C15b MgGdNi4: calculated and measured properties

### Lattice constant a
| source | value | notes |
|---|---|---|
| DFT-PBEsol | 6.919 Å | calculated |
| lab | 7.037 Å | powder X-ray diffraction |